DFT results

crystal & space group & case & measured & theory & remark & result \\
\hline
rhombohedral Pb4SnSSe4(11-20) surface & R3m & film thickness 6.4 Å & - & DFT-HSE06 & - & calculated bandgap 1.00 eV \\
monoclinic VNiGe(001) surface & P2_1/m & film thickness 13.4 Å & - & DFT (LDA) & - & DOS near E_F (about ±0.2 eV) 0.802 states/eV per atom \\
tetragonal Nb5Ir4Zn & P4/mmm & Sc_Nb (site 2 of 3), substitution level 1/20 & - & DFT-r2SCAN & - & energy of substitution -0.10 eV \\
rhombohedral Sr2LaSc3Sn2O12 & R3 & - & - & DFT-HSE06 & - & calculated bandgap 5.46 eV \\
orthorhombic NaCuTiS3 & Pnma & - & - & HISS & - & calculated widest band gap in the vicinity of the Fermi level 1.382 eV; calculated ε(lowest unoccupied) − ε(highest occupied) 1.382 eV \\
tetragonal Y5NiAu4 & P4/mmm & - & - & DFT-r2SCAN & - & V/N 22.3 Å³/atom \\
rhombohedral Ti2InN & R3m & C_N, substitution level 1/7 & - & DFT-HSE06 & doubtful: the average over energy may be far from the value at the Fermi level itself, and can even change the other way & DOS near E_F (about ±0.4 eV) 0.398 states/eV per atom \\
monoclinic Cu3ScIn2O6 & C2/m & - & - & DFT-PBEsol & - & G_H 37.72 GPa; Young's modulus (Voigt–Reuss–Hill average) 103.7 GPa; maximum zone-centre vibrational frequency of the computational cell 665.0 1/cm; formation energy referenced to the R-3m phases of CuInO2 and CuScO2 22.63 meV per atom; Poisson's ratio from the Hill-averaged bulk and shear moduli 0.374; longitudinal sound velocity v_l (polycrystalline) 5.673 km/s \\
LiOH & Ama2 & - & LiOH (P4/nmm): volume 9.08 Å³/atom (diffraction) & DFT-PBEsol & - & V/N 7.6 Å³/atom \\
rhombohedral BaPt3 & R-3m & - & - & HSEsol+SOC & - & DOS near E_F (about ±0.2 eV) 0.448 states/eV per atom \\
monoclinic Cr3Rh7 & C2/m & - & - & MACE-MPA-0 (machine-learned potential) & not the ground state & lowest q = 0 optical phonon frequency ν_opt (minus sign if imaginary) 101.5 1/cm \\
CsRbOsO4 & I-4 & Ba substituting for Rb, 1 in 4 & - & r2SCAN+D3(BJ) & - & energy of substitution -1.69 eV \\
monoclinic Hf4MoGe3 & C2/c & - & - & DFT-r2SCAN & - & DOS near E_F (about ±0.4 eV) 0.484 states/eV per atom \\
GdAgSi & P-62m & Y substituting for Gd, 1 in 9 & - & MACE-MPA-0 (machine-learned potential) & - & energy of substitution -0.08 eV \\
cubic Rh3Ga(111) surface & Pm-3m & film thickness 13.1 Å & - & DFT (LDA) & - & DOS near E_F (about ±0.2 eV) 1.263 states/eV per atom \\
AgPb2ClBr4 & C2/m & (100) surface, 17.8 Å film & - & HSE12 & - & calculated bandgap 3.37 eV \\
cubic BaSr(311) surface & Fd-3m & film thickness 11.5 Å & - & DFT-r2SCAN & - & average nearest-neighbor distance 4.150 angstrom; film thickness measured between the outermost atomic centers 11.16 angstrom; minimum atomic pair distance r_min 4.067 angstrom \\
orthorhombic beryllium silicon nitride & - & Pd_Be, substitution level 1/8 & - & DFT-HSE06 & - & calculated widest band gap in the vicinity of the Fermi level 3.018 eV; calculated ε(lowest unoccupied) − ε(highest occupied) 1.665 eV; total spin moment per cell 2 μB; maximum local spin moment 1.041 μB \\
tetragonal MgMnPd14 & P4/mmm & - & - & PBEsol+DMFT & - & max. long-lived d moment (PM state) 4.076 μB; largest instantaneous d-electron local moment 4.150 μB \\
tetragonal Al2PSb(110) surface & I-42d & film thickness 8.2 Å & - & HSE12 & - & calculated bandgap 1.82 eV \\
rhombohedral GaAl4AsSb4(11-20) surface & R3m & film thickness 4.3 Å & - & DFT-r2SCAN & - & average nearest-neighbor distance 2.549 angstrom; film thickness measured between the outermost atomic centers 2.806 angstrom; minimum atomic pair distance r_min 2.393 angstrom \\
orthorhombic CuBiSF2(110) surface & Cmcm & film thickness 7.3 Å & - & AM05 & - & calculated E_g (direct) 2.358 eV \\
rhombohedral Mg2Cd3S5 & R-3m & In_Cd (site 2 of 2), substitution level 1/9 & - & DFT-r2SCAN & - & energy of substitution 0.54 eV \\
tetragonal Ni4Zn3Ge & I4/mmm & - & - & DFT-PBEsol & without LO-TO splitting & top zone-centre optical mode 261 1/cm \\
Hf4ZrAl & P-6 & - & - & PET-OMAD-S (machine-learned potential) & - & bulk modulus 100 GPa \\
rhombohedral Ca2Mg3Pd & R-3m & - & - & PET-OMat-S (machine-learned potential) & - & G_H 20.24 GPa; Young's modulus (Voigt–Reuss–Hill average) 52.16 GPa; elastic stiffness constant C11 67.06 GPa; elastic stiffness constant C12 30.18 GPa; elastic stiffness constant C13 25.24 GPa; elastic stiffness constant C33 74.91 GPa \\
alpha-quartz silicon(IV) oxide & P3_221 & Li_Si, Li doping level: 16.7% & - & DFT-PBEsol & - & total spin moment per cell 3 μB; maximum local spin moment 0.610 μB \\
CsCl-type LaIn & - & - & - & SevenNet-l3i5 (machine-learned potential) & - & V/N 31.1 Å³/atom \\
tetragonal TiPd9Al2 & P4/mmm & Pt_Pd (site 3 of 4), substitution level 1/36 & - & r2SCAN+SOC & doubtful: it includes the strain energy of another functional's geometry & energy of substitution -0.12 eV \\
rhombohedral V2ZnN & R-3m & v_Zn⁰, supercell of 28 atoms & - & HSE12s & - & DOS near E_F (about ±0.4 eV) 0.450 states/eV per atom \\
α-Sn & Fd-3m & - & - & DFT-r2SCAN & - & DOS near E_F (about ±0.2 eV) 0.030 states/eV per atom \\
orthorhombic Ag2HgSiS4 & Pmn2_1 & Au_Hg, substitution level 1/4 & - & DFT-r2SCAN & - & energy of substitution 1.15 eV \\